DFT results

In3La (#221)
functional: PBE
density of states within about 0.2 eV of the Fermi energy: 0.526 states/eV per atom
Voigt–Reuss–Hill shear modulus: 26.50 GPa
aggregate Young's modulus Y (VRH): 67.25 GPa
stiffness matrix element C11: 80.66 GPa
stiffness matrix element C12: 32.32 GPa
stiffness matrix element C44: 28.18 GPa

ordered Zr0.75Ti0.25Zn2 (#160), uniaxially strained by +1.5% along [0001]
functional: r2SCAN
density of states within about 0.4 eV of the Fermi energy: 0.968 states/eV per atom
energy relative to the unstrained structure: 1.514 meV atom⁻¹
longitudinal stress in uniaxial tension (+) or compression (−): 2.219 GPa

F13NaNi4 (#82)
functional: PBE+U
ΔE_f: -1.86 eV/atom

Se5TaV (#6)
functional: optB88-vdW
remark: doubtful: the gap is so narrow that the bands may be inverted
direction-averaged hole mass m_h (harmonic mean): 1.430 m_0

HfTiO4 (P4/mmm)
functional: LDA
remark: without LO-TO splitting
maximum zone-center phonon frequency (no LO-TO splitting): 716 1/cm

AlLi5N2Te (#123)
functional: LDA
remark: without LO-TO splitting
maximum zone-center phonon frequency (no LO-TO splitting): 828 1/cm

AlInS3 (#161)
functional: GLLB-SC
direction-averaged hole mass m_h (harmonic mean): 0.722 m_0

Hf3N6TiZr2 (#8), uniaxially strained by -0.5% along [100]
functional: MACE-MPA-0 (machine-learned potential)
cell volume per atom: 11.5 Å^3/atom

Na2O (Pn-3m)
functional: r2SCAN
cell volume per atom: 20.7 Å^3/atom
experiment: Na2O (Fm-3m): volume = 14.25 Å³/atom (diffraction)

CdO6Sn2Zn (#146), [1-100]–[0001] shear strain: +1.12%
functional: HSE06@PBE
calculated direct band gap: 3.043 eV

β-tin(IV) nitride
functional: RPBE+D3
remark: doubtful: it includes the strain energy of another functional's geometry
ΔE_f: 0.38 eV/atom

Ge3N8SiSn2 (#8)
functional: GLLB-SC
remark: doubtful
direction-averaged hole mass m_h (harmonic mean): 0.934 m_0

BaGaNi2Si (#107)
functional: RPBE
density of states within about 0.2 eV of the Fermi energy: 0.506 states/eV per atom

AlLaNb2O8 (#5)
functional: r2SCAN
effective mass of electrons: 1.09 m_0

AgLi2Sb (#63), biaxial ε_∥ = +2.4%, (001) plane
functional: PET-MAD-S 1.6 (machine-learned potential)
energy relative to the unstrained structure: 3.635 meV atom⁻¹
mean in-plane normal stress in the tension-positive convention: 1.112 GPa

Ca2O6TiZr (#123)
functional: LDA (VWN)
calculated direct band gap: 2.454 eV

Nb4S3Se4Te (#156)
functional: LDA
density of states within about 0.4 eV of the Fermi energy: 0.775 states/eV per atom

CaO2RuS (#123)
functional: PBEsol
ΔE_f: -1.46 eV/atom

PbCdS2 (I4/mcm), at 4.5 GPa
functional: PBEsol
calculated band gap E_g: 0.00 eV

AlGa2InSb4 (#160), biaxial ε_∥ = +3%, (0001) plane
functional: PBEsol
cell volume per atom: 31.6 Å^3/atom

AlB6Sb7 (#42)
functional: PET-OMAD-S (machine-learned potential)
remark: doubtful: it includes the strain energy of another functional's geometry
ΔE_f: 0.87 eV/atom

Hf2O8SnZr (#6)
functional: PBEsol
ΔE_f: -3.12 eV/atom

perovskite yttrium scandate, biaxial ε_∥ = +4.5%, (001) plane
functional: PBE
longest O–X distance (X = first-shell neighbor): 2.502 Å
lattice strain perpendicular to the (001) planes: -3.520 %

Ag3Cl4Na (#215)
functional: PET-OMat-S (machine-learned potential)
ΔE_f: -0.92 eV/atom

Mo5Ta (#10)
functional: r2SCAN+rVV10
calculated band gap E_g: 0.00 eV

Ba2LaSbO6 (R-3)
functional: PBEsol
cell volume per atom: 16.0 Å^3/atom

PtCu2 (P-3m1), +1.5% biaxial strain in the (0001) plane, other dimensions held
functional: PBE
lowest Γ-point phonon frequency excluding acoustic modes (imaginary reported as negative): 75.56 1/cm

Cd4SnSiO8 (P2/m)
functional: PBE
average first-shell bond length around the Cd site: 2.321 Å

RbClF2 (R-3m)
functional: PBEsol
cell volume per atom: 19.0 Å^3/atom

ordered Ge1.5Si1.5N4 (#6), [100]–[010] shear strain: +1.5%
functional: PBEsol
effective mass of electrons: 0.38 m_0

CO6Si2 (#5)
functional: PBEsol+D3(BJ)
direction-averaged hole mass m_h (harmonic mean): 2.690 m_0

Fe4Ni (#69)
functional: PBEsol
density of states within about 0.2 eV of the Fermi energy: 1.086 states/eV per atom
spin polarization P close to the Fermi level: 10.63 %
maximum local spin moment: 2.332 μ_B